HSE06 run on cubic Na3PS4 finished: volume = 21 Å^3/atom [experimental value: Na3PS4 (P-421c): volume = 21.44 Å³/atom (300 K, diffraction)]
HSE06 run on α-BiI [C2/m] finished: theoretical direct band gap = 1.22 eV [experimental value: band gap = 0.17 eV (roughly, a direct gap, at 80 K, by angle-resolved photoemission, on a single crystal)]
r²SCAN run on gadolinium nickel carbide GdNiC2 [Amm2] finished: E_f = -0.4 eV atom⁻¹
r²SCAN run on Be3Ga2B2S9 [P1] finished: theoretical band gap Eg = 3.1 eV
r²SCAN run on manganese cobalt phosphide MnCo2P [I-4] finished: net magnetic moment μ = 1.3 μB/atom
HSE06 run on indium gallium sulfide InGaS3 [Cmc2_1] finished: theoretical direct band gap = 2.92 eV [experimental value: InGaS3 (P61): band gap = 2.73 eV (imaging spectroscopic ellipsometry)]
PBE run on nickel aluminum silicide Ni3AlSi [Pnma] finished: net magnetic moment μ = 0.0 μB/atom
HSE06 run on lanthanum zirconium sulfide La2ZrS5 [C2/c] finished: theoretical direct band gap = 1.55 eV